Calculated properties

* LaCrGe3 (P63/mmc), under biaxial strain of -3% in the (0001) plane, other dimensions fixed: DFT-LDA net spin moment 0.23 μB per atom; vs experimental value: unstrained LaCrGe3 (hexagonal, P63/mmc): saturation moment per atom 0.25 μB
* NiVAs2 (Pmn21), +0.8% axial strain in the [100] direction: DFT (PBE) net spin moment 0.25 μB per atom
* CdNiO2 (P3m1), lattice fixed to that of CdZnO2: DFT-LDA net spin moment 0.50 μB per atom
* SrCaHfIrO6 (I-4): DFT (PBEsol) net spin moment 0.09 μB per atom
* Ba2VRuO6 (P4/mmm): DFT (r2SCAN) (remark: doubtful) net spin moment 0.20 μB per atom
* SmLuCl6 (P-6): DFT (PBEsol) net spin moment 0.62 μB per atom
* Co4NiAl5 (P4/m): DFT (PBEsol) net spin moment 0.00 μB per atom
* KNiGeO4 (Cc): PBE+U net spin moment 0.00 μB per atom
* BaMg2V2O8 (R-3): PBE+U net spin moment 0.00 μB per atom
* Co3Al2GeO8 (Imm2): DFT (PBE) net spin moment 0.10 μB per atom
* WVN2 (P4/mmm): HSEsol (remark: doubtful) net spin moment 0.19 μB per atom
* manganese arsenide (P63/mmc): DFT (PBE) net spin moment 1.26 μB per atom; vs experimental value: saturation moment per atom 1.7 μB (NiAs type, extrapolated to 0 K, magnetization)
* CoNiTi2O6 (R3): DFT (PBE) net spin moment 0.50 μB per atom
* Cd3RhCrO6 (R-3c): DFT (r2SCAN) net spin moment 0.00 μB per atom
* Fe7Ni (C2/m): DFT (PBE) net spin moment 2.23 μB per atom
* La2FeAlO6 (P4/mmm): DFT (PBEsol) (remark: doubtful) net spin moment 0.25 μB per atom
* Mn2PdZn (P4/mmm), -0.5% biaxial strain in the (001) plane: DFT (PBE) net spin moment 0.00 μB per atom
* CdMnTe2 (P4/mmm): WC (remark: not the ground state) net spin moment 1.19 μB per atom
* ZrCuSiAs-type LaMnAsO, pressurized to 4 GPa: DFT-LDA net spin moment 0.00 μB per atom
* CdCo2O3 (I-4m2): DFT (PBE) (remark: not the ground state) net spin moment 1.00 μB per atom
* RbNaMnO3 (Cmcm): DFT (r2SCAN) net spin moment 0.00 μB per atom
* CoCuAl2 (P4mm): DFT (PBEsol) net spin moment 0.15 μB per atom
* C15 TaCo2: DFT (PBE) net spin moment 0.24 μB per atom
* Co2SiO4 (Fd-3m): DFT (r2SCAN) net spin moment 0.86 μB per atom
* MoVS4 (P-6m2), (0001) plane strained biaxially by -2.4%: PBE+D3(BJ) net spin moment 0.10 μB per atom
* FeCu (P4/mmm): WC net spin moment 1.27 μB per atom; vs experimental value: FeCu (alloy, Fm-3m): saturation moment per atom 1.162 μB (0 K, saturation magnetization)
* NbMnPb (P-62m), lattice fixed to that of NbMnGe: DFT (PBEsol) net spin moment 0.23 μB per atom
* Mn3AuZn2 (Cmmm), +1.6% axial strain in the [001] direction: RPBE net spin moment 1.66 μB per atom
* MnZnSe2 (P3m1): DFT (PBEsol) net spin moment 1.25 μB per atom
* Fe4B3 (C2/c): DFT (PBEsol) net spin moment 0.88 μB per atom
* Cu3PbO4 (Cm), lattice fixed to that of Sn3PbO4: DFT-LDA net spin moment 0.01 μB per atom
* lithium iron arsenide (P4/nmm), +1.5% axial strain in the [001] direction: LAK net spin moment 0.78 μB per atom